{"compound": "Pd2AuSn2", "space_group": "C2/m", "method": "r²SCAN", "average volume per atom [A^3/atom]": 19.8}
{"compound": "Sr3SSe2", "space_group": "Immm", "method": "PET-OMat-S (machine-learned potential)", "G_Hill [GPa]": 28.72, "Young's modulus E in the Hill approximation [GPa]": 70.69, "Poisson's ratio νH in the Hill approximation": 0.231, "longitudinal sound velocity vl (polycrystalline) [km/s]": 4.441, "transverse elastic wave velocity in the polycrystal [km/s]": 2.628, "Debye temperature (elastic) [K]": 278.5}
{"compound": "Ga3AlAs4", "space_group": "Amm2", "method": "DD-RSH-CAM", "computed VBM–CBM gap [eV]": 1.65, "experiment": "Ga0.75Al0.25As (alloy, F-43m): band gap = 1.81 eV (film, 300 K, direct, reflectivity)"}
{"compound": "La4Pt", "space_group": "P2/m", "method": "HSE", "E_f [eV atom⁻¹]": -0.45}
{"compound": "NaZn2AlTe4", "space_group": "I-42m", "method": "HSE", "electron effective mass m* [m_0]": 0.16}
{"compound": "LaAgSi", "space_group": "I41md", "system": "+2.4% biaxial strain in (001), no Poisson relaxation", "method": "r²SCAN", "DOS within ~0.2 eV of EF [states/eV per atom]": 0.674, "energy difference ΔE with respect to the unstrained lattice [meV/atom]": 14.22, "average in-plane stress (tensile positive) [GPa]": 3.734}
{"compound": "Cu2CdSiSe2Te2", "space_group": "Fmm2", "method": "r²SCAN", "electron effective mass m* [m_0]": 0.10}
{"compound": "EuVNiAs2", "space_group": "I-4m2", "method": "GGA-PBEsol", "E_f [eV atom⁻¹]": -0.77}
{"compound": "hexagonal MgB2", "method": "HISS", "DOS within ~0.4 eV of EF [states/eV per atom]": 0.175}
{"compound": "CuAl", "space_group": "P6/mmm", "method": "r2SCAN+D3(BJ)-ATM", "computed VBM–CBM gap [eV]": 0.00, "experiment": "CuAl (body-centered orthorhombic): band gap = 0 eV (metallic, no gap)"}
{"compound": "Cd5S3Te2", "space_group": "I-4m2", "method": "PET-MAD-S 1.6 (machine-learned potential)", "remark": "without LO-TO splitting", "highest phonon wavenumber at q = 0 (without LO–TO splitting) [cm-1]": 264}
{"compound": "LaNi2BiC", "space_group": "Cmcm", "method": "vdW-DF2", "DOS within ~0.2 eV of EF [states/eV per atom]": 0.800}
{"compound": "Sr2CaMoO6", "space_group": "C2/m", "method": "revTPSS", "remark": "doubtful: it includes the strain energy of another functional's geometry", "E_f [eV atom⁻¹]": -2.67}
{"compound": "Ca2AsSb2", "space_group": "Immm", "method": "optB86b-vdW", "average volume per atom [A^3/atom]": 26.9}
{"compound": "RbAg3TeSe", "space_group": "P3m1", "method": "GGA-PBEsol", "E_f [eV atom⁻¹]": -0.32}
{"compound": "YSc4InN6", "space_group": "Pm", "method": "DFT-LDA", "remark": "doubtful: it includes the strain energy of another functional's geometry", "E_f [eV atom⁻¹]": -1.92}
{"compound": "Sr3CaO4", "space_group": "P-43m", "method": "HSE", "remark": "doubtful: it includes the strain energy of another functional's geometry", "enthalpy of mixing ΔH_mix from the F-43m end members CaO and SrO [meV/atom]": 9.715}
{"compound": "CsTlO2", "space_group": "R-3m", "method": "DFT-LDA", "remark": "doubtful", "mh* (harmonic average over directions) [m_0]": 1.327}
{"compound": "SrCdBiF", "space_group": "P4/nmm", "system": "ε_[110] = -2%, uniaxial", "method": "HSE", "a [Å]": 4.507, "lattice parameter c [Å]": 9.751, "mass per unit volume [g/cm^3]": 7.179, "average nearest-neighbor distance [Å]": 2.774, "smallest first-neighbour distance of cadmium [Å]": 2.983, "distance from cadmium to the furthest atom in its first coordination sphere [Å]": 3.234}
{"compound": "CuHg2InSe4", "space_group": "I-4", "method": "DFT-LDA", "computed VBM–CBM gap [eV]": 0.00}
{"compound": "alpha-Ge3N4", "system": "ε_[11-20] = -1.2%, uniaxial", "method": "r2SCAN+D3(BJ)", "average volume per atom [A^3/atom]": 12.2}
{"compound": "Sc3AlC", "space_group": "P63/mmc", "method": "MACE-MPA-0 (machine-learned potential)", "average volume per atom [A^3/atom]": 18.2}
{"compound": "InAl3P3Sb", "space_group": "Pmm2", "system": "(001)-plane biaxial strain: +3%", "method": "DD-PBE0", "computed minimum direct band gap [eV]": 1.580}
{"compound": "ZrTi3", "space_group": "Pm-3m", "method": "GGA-PBEsol", "DOS within ~0.4 eV of EF [states/eV per atom]": 1.582, "highest Gamma-point phonon wavenumber of the calculated cell [cm-1]": 230.4, "mixing enthalpy (reference states: Zr and Ti, both in space group Fm-3m) [meV/atom]": 28.28}
{"compound": "monoclinic Cu2GeS3", "system": "(001)-plane biaxial strain: +0.75%", "method": "PET-OMat-S (machine-learned potential)", "average volume per atom [A^3/atom]": 19.0}
{"compound": "Ir2MnAl", "space_group": "P4/mmm", "method": "HSE03", "DOS within ~0.2 eV of EF [states/eV per atom]": 0.259, "spin polarization around the Fermi energy [%]": 50.64, "maximum spin magnetic moment on a single atom [Bohr magnetons]": 4.211}
{"compound": "Cu3Au-type TiPt3", "system": "ε_[111] = +2%, uniaxial", "method": "PET-OMat-S (machine-learned potential)", "average volume per atom [A^3/atom]": 15.5, "experiment": "unstrained TiPt3 (Pm-3m): volume = 14.80 Å³/atom (diffraction)"}
{"compound": "Ir3Ga2Al", "space_group": "P4/mmm", "system": "-0.75% biaxial strain in the (001) plane", "method": "GGA-PBEsol", "remark": "doubtful: the average over energy may be far from the value at the Fermi level itself, and can even change the other way", "DOS within ~0.2 eV of EF [states/eV per atom]": 0.359}
{"compound": "SrAu2Zn2", "space_group": "Fmmm", "method": "AM05", "average volume per atom [A^3/atom]": 20.9}
{"compound": "Hf2TiNbN4", "space_group": "P2/m", "method": "r2SCAN+SOC", "DOS within ~0.2 eV of EF [states/eV per atom]": 0.382}
{"compound": "MnCo4Ga3", "space_group": "R-3m", "system": "-3.6% biaxial strain in the (0001) plane", "method": "r²SCAN", "a [Å]": 3.889, "lattice parameter c [Å]": 20.33, "mass per unit volume [g/cm^3]": 9.350, "average nearest-neighbor distance [Å]": 2.386, "smallest first-neighbour distance of manganese [Å]": 2.406, "distance from manganese to the furthest atom in its first coordination sphere [Å]": 2.550}
{"compound": "wurtzite InAs", "space_group": "P63mc", "system": "+1.6% uniaxial strain along [0001]", "method": "r²SCAN", "energy difference ΔE with respect to the unstrained lattice [meV/atom]": 2.287, "longitudinal stress in uniaxial tension (+) or compression (−) [GPa]": 1.595}